First-principles data

formula & symmetry & case & experiment & theory & remark & result \\
\hline
Co3N & P6322 & Se substituting for N, 1 in 6 & - & HISS & doubtful: the cell isn't fully relaxed & electronic DOS in a window of about ±0.4 eV centered on the Fermi energy 0.040 states/eV per atom; DOS spin polarization near EF -44.11 %; total magnetic moment per cell 35 μ_B; largest atomic spin magnetic moment 2.339 μ_B \\
Ca2PbSnO6 (calcium lead tin oxide) & P21/c & (010) facet, thickness t = 11.6 Å & - & AM05 & doubtful: it includes the strain energy of another functional's geometry & surface energy per unit area 1.14 J/m^2 \\
Cu-Al compound Cu5Al & P-62m & (10-10) facet, thickness t = 7.6 Å & - & PET-OMAD-S (machine-learned potential) & - & surface energy per unit area 1.85 J/m^2 \\
HfWTi2C4 (hafnium tungsten titanium carbide) & R-3m & point defect P_C (next to 3 Hf and 3 Ti), on 1 of 16 sublattice sites & - & r²SCAN & doubtful: the cells may differ in a second way, such as a distortion that only some of them made, so their differences needn't come from the stated change & electronic DOS in a window of about ±0.4 eV centered on the Fermi energy 0.213 states/eV per atom \\
K2As3 (potassium arsenide) & Fmmm & point defect V_As^× (site 1 of 2), supercell size: 30 atoms & - & MN15-L & - & total magnetic moment per cell 1 μ_B; largest atomic spin magnetic moment 0.169 μ_B \\
CrHfCN & P4/mmm & point defect Pb_Hf, on 1 of 8 sublattice sites & - & r²SCAN & - & electronic DOS in a window of about ±0.4 eV centered on the Fermi energy 0.171 states/eV per atom; total magnetic moment per cell 0.000 μ_B; largest atomic spin magnetic moment 2.552 μ_B \\
Y2ZnMnO6 (yttrium zinc manganese oxide) & C2/m & vanadium replacing Mn, on 1 of 4 sublattice sites & - & r2SCAN+rVV10 & - & energy of substitution -1.29 eV \\
boron disulfide & P2$_1$/c & Zn substituting for B (site 2 of 2), 1 out of 8 & - & rVV10 & - & calculated largest energy gap near the Fermi level 1.839 eV; calculated occupied-unoccupied gap 0.021 eV \\
Ho2O3 & P-3m1 & - & - & PBEsol+SOC & not the ground state & magnetic moment per atom 1.55 Bohr magnetons per atom \\
Ca-Mg-Ag compound Ca2MgAg3 & P-3m1 & (10-10) facet, thickness t = 8.7 Å & - & BEEF-vdW & doubtful: it includes the strain energy of another functional's geometry & surface energy per unit area 0.70 J/m^2 \\
Sr3BeN2O & P4/mmm & (110) surface, 5.3 Å film & - & r²SCAN & - & electron affinity χ 1.59 eV \\
defect chalcopyrite ZnGa2Se4 & I-4 & Cd substituting for Zn, 1 in 5 & - & BEEF-vdW & doubtful: it includes the strain energy of another functional's geometry & energy of substitution 0.25 eV \\
CsYHgSe3 (cesium yttrium mercury selenide) & Cmcm & - & band gap = 2.54 eV (single crystal, (001) face, single-crystal optical absorption) & HSE & - & calculated E_gap 2.37 eV \\
La3CuAl3Si2 (lanthanum copper aluminum silicide) & P31m & point defect Ga_Si, on 1 of 6 sublattice sites & - & HSE & - & energy of substitution 0.20 eV \\
(110) MoReS2Te2 surface & Imm2 & thickness t = 10.0 Å & - & vdW-DF-cx & doubtful: it includes the strain energy of another functional's geometry & surface energy per unit area 0.75 J/m^2 \\
KNaCuS2 (potassium sodium copper sulfide) & Cmc21 & - & - & HSE & - & calculated E_gap 0.00 eV \\
La3FeGa3Ge2 (lanthanum iron gallium germanide) & P-62m & - & - & r²SCAN & - & unit-cell parameter a 7.250 angstrom; unit-cell parameter c 4.349 angstrom; crystal density 6.936 g/cm³; mean distance to the closest neighbouring atom 2.792 angstrom; minimum interatomic distance 2.681 angstrom \\
Lu-Pt compound Lu2Pt & Pnma & (010) facet, thickness t = 9.2 Å & - & r2SCAN+SOC & - & vacuum work function 3.28 eV \\
Ta-Nb-Mo compound TaNb6Mo2 & C2/m & (100) facet, thickness t = 9.7 Å & - & HSE & - & calculated E_gap 0.00 eV \\
AlB2-type MgB2 & P6/mmm & As substituting for Mg, 1 in 18 & - & GGA-PBEsol & - & electronic DOS in a window of about ±0.4 eV centered on the Fermi energy 0.225 states/eV per atom \\
Mo4Cr5 & I4/mmm & (110) surface, 12.6 Å film & - & GGA-PBEsol & - & surface energy per unit area 2.98 J/m^2 \\
Ru4RhPt3 & P4mm & - & - & PET-OMAD-S (machine-learned potential) & - & elastic stiffness coefficient c44 151.9 GPa; Poisson's ratio from the Hill-averaged bulk and shear moduli 0.280; vL (polycrystal) 5.516 km s⁻¹; speed of sound (shear waves, polycrystal) 3.050 km s⁻¹; Debye temperature from elastic constants 420.0 K \\
A15 Mo3Si & Pm-3n & Ni substituting for Mo, 1 in 24 & - & HSE & - & electronic DOS in a window of about ±0.4 eV centered on the Fermi energy 0.408 states/eV per atom \\
Ag-Cu compound AgCu3 & Imma & - & - & mBEEF & doubtful: it includes the strain energy of another functional's geometry & formation energy 0.07 eV atom⁻¹ \\
Ba-La-Ag compound BaLa3Ag4 & P4/mmm & point defect Mg_Ag, on 1 of 16 sublattice sites & - & GGA-PBEsol & - & energy of substitution 0.36 eV \\
Co4AlSi3Ge4 & I-42m & - & - & r²SCAN & - & crystal density 6.440 g/cm³; mean distance to the closest neighbouring atom 2.341 angstrom; unit-cell parameter a 5.459 angstrom; unit-cell parameter c 11.03 angstrom; mean interatomic distance between silicon and its 4 nearest neighbouring atoms 2.328 angstrom; mean interatomic distance between aluminum and its 4 nearest neighbouring atoms 2.409 angstrom \\
ZnReF6 & R-3 & (11-20) surface, 7.8 Å film & - & r²SCAN & - & E_vac − E_VBM 6.49 eV \\
ordered PbS0.2Se0.6Te0.2 & I4mm & point defect H_i^×, 30-atom supercell, referenced to the pure elements & - & PET-MAD-S 1.6 (machine-learned potential) & - & formation enthalpy 1.74 eV \\
Co2PdSe4 & C2/m & - & - & SCAN & doubtful: it includes the strain energy of another functional's geometry & formation energy -0.33 eV atom⁻¹ \\
Ba2GaTe4 (barium gallium telluride) & P21/m & - & - & GGA-PBEsol & doubtful & electronic DOS in a window of about ±0.4 eV centered on the Fermi energy 0.033 states/eV per atom \\
Pb7S3Se4 & C2/m & neutral S vacancy (site 2 of 2), 42-atom cell & - & r²SCAN & - & calculated largest energy gap near the Fermi level 0.389 eV; calculated occupied-unoccupied gap 0.389 eV \\
HgPb2Br4 & C2/m & (110) surface, 12.7 Å film & - & optPBE-vdW & - & calculated minimum direct band gap 2.056 eV \\